Computed values

Crystal; Space group; Case; Method; Remark; Result; measured
RbAmO2F2; No. 166; under biaxial strain of +0.75% in the (11-20) plane; DFT-PBEsol; doubtful; "near-Fermi-level density of states (DOS, window half-width ≈ 0.2 eV) 0.937 states/eV per atom; spin polarization around the Fermi energy 100 %"; -
Ba3IrO6; No. 12; under biaxial strain of +1.2% in the (010) plane; DFT-PBEsol; -; volume per atom 17 Å3/atom; -
Ta2TiCo9; R3m; -; DFT (LDA); -; volume per atom 11 Å3/atom; -
Magnéli phase V8O15; -; -; DFT-r2SCAN; -; "a-axis length 5.414 Å; lattice parameter b 6.996 Å; lattice constant c 13.13 Å; D_calc 4.722 g/cm³; average nearest-neighbor distance ⟨d_NN⟩ 1.853 Å; shortest V–neighbor distance in the first coordination shell 1.726 Å"; a = 5.431, b = 7.015, c = 13.147 Å (single crystal, single-crystal X-ray diffraction, on the paper's own axes)